DFT results

1. LiSrAs (space group Pnma): DFT (r2SCAN) volumetric mass density 4.04 g/cm³, energy above the convex hull of competing phases -62 meV per atom, crystal binding energy relative to isolated atoms 3.29 eV per atom
2. ZnHg3S4 (space group I-42m): the study of doping limits (r2SCAN+rVV10, against HSE06's band edges) depth of the n-type pinning level below the bottom of the conduction band -0.57 eV, EF − EV at the p-type doping limit 0.08 eV
3. Pt8Te(1 0 1) slab (space group I4/mmm): DFT (r2SCAN) work function 5.17 eV
4. Ga14MgN16Po (space group I4/mmm), no spin: r2SCANh enthalpy of formation -0.08 eV per atom
5. alpha-barium pyrophosphate: hybrid DFT (HSE06) calculated band-gap energy 7.04 eV
6. 1T-tantalum disulfide: r2SCAN+D4 volumetric mass density 6.87 g/cm³, energy above the convex hull of competing phases 23 meV per atom, DOS at EF 0.50 per eV per atom [lab value: density = 7.16 g/cm³ (1s, x-ray)]
7. Dy5GeSe4 (space group I4/m): r2SCAN+rVV10 volumetric mass density 8.42 g/cm³, energy above the convex hull of competing phases 0 meV per atom, DOS at EF 0.36 per eV per atom
8. LaOSe (space group Cmce): hybrid DFT (HSE06) enthalpy of formation -2.73 eV per atom
9. Sr2CN2Cl2 (space group C2/m): r2SCAN+rVV10 volumetric mass density 3.26 g/cm³, energy above the convex hull of competing phases -38 meV per atom, crystal binding energy relative to isolated atoms 5.28 eV per atom
10. Ti4ScN6(1 5 4) slab (space group Cmcm): DFT (r2SCAN) E_surf 2.01 J/m^2
11. potassium aluminum molybdate (space group P-3m1): hybrid DFT (HSE06) calculated band-gap energy 5.40 eV
12. GaCo3Fe2 (space group P-3m1), elements: metals: DFT (r2SCAN) E_form of the lowest-energy stoichiometric antisite pair 0.21 eV
13. CdCu2SiSe4 (space group I-42m): r2SCAN+rVV10 volumetric mass density 5.49 g/cm³, energy above the convex hull of competing phases -1 meV per atom, crystal binding energy relative to isolated atoms 3.60 eV per atom
14. PbGeS2 (space group P21/m): r2SCAN+rVV10 shear elastic modulus 20 GPa, Young modulus 49 GPa
15. rock-salt cadmium sulfide: the study of doping limits (r2SCAN, against HSE06's band edges) EF − EV at the p-type doping limit 0.16 eV, depth of the n-type pinning level below the bottom of the conduction band -0.838 eV
16. ZnPd4 (space group R-3m), C_i defect: DFT (r2SCAN) binding energy Eb of one inserted C atom -0.22 eV, V(host + one C atom) − V(host) 8.4 Å^3, Δμ_tot of the cell upon incorporation of a single C atom 4.11 μ_B
17. HoNi5Zn7 (space group Imm2): DFT (r2SCAN) (remark: 4f levels left out) calculated band-gap energy 0.00 eV
18. GaCsS2-mC16: r2SCAN+rVV10, averaged at 300 K average hole effective mass 2.74 m₀
19. SrTlO2 (space group Cmmm): DFT (r2SCAN) atomic volume 16.8 Å³/atom
20. Lu3TaO7 (space group C2221): hybrid DFT (HSE06) Heyd–Scuseria–Ernzerhof (HSE06) bulk modulus B 157 GPa, G_HSE06 92 GPa, Young's modulus calculated with HSE06 230 GPa
21. SnIn2ZnP4 (space group I-42m): DFT (r2SCAN) enthalpy of formation -0.32 eV per atom
22. dinickel silicide (space group P-62m): DFT (r2SCAN) atomic volume 10.7 Å³/atom [lab value: Ni2Si (P63/mmc): volume = 10.51 Å³/atom (diffraction)]
23. Pb2Cd2SbP3 (space group C2): r2SCAN+rVV10 shear elastic modulus 23 GPa, Young modulus 59 GPa
24. Nb2CS2 (space group R-3m): r2SCAN+rVV10 incompressibility 75 GPa
25. PtY4S2 (space group Cmcm): hybrid DFT (HSE06) calculated band-gap energy 0.00 eV
26. GaTaO3 (space group C2/m): HSEsol magnetic moment 0.00 Bohr magnetons per atom
27. β-Sr2SiO4 (space group P21/c), neutral O vacancy, O-rich: DFT (r2SCAN) defect formation energy 6.06 eV
28. GaIn15Sc16S48 (space group P1): HSE06+D3 atomic volume 22.2 Å³/atom
29. Cu2GdO4 (space group C2/c): DFT (r2SCAN) shear elastic modulus 66 GPa, Young modulus 176 GPa
30. WMn3O6(01-12) slab (space group R-3): PET-MAD, on structures that it relaxed and DFT didn't (remark: on (01−12), with the saddle 1.30 eV below the gas) dissociative adsorption barrier of gas-phase H2O (MLIP, on MLIP-relaxed structures) 0.00 eV
31. Sc5AsTe5 (space group C2/m): DFT (r2SCAN) enthalpy of formation -1.44 eV per atom
32. GaSiO3 (space group P-31m): DFT (r2SCAN) calculated minimum direct band gap 4.58 eV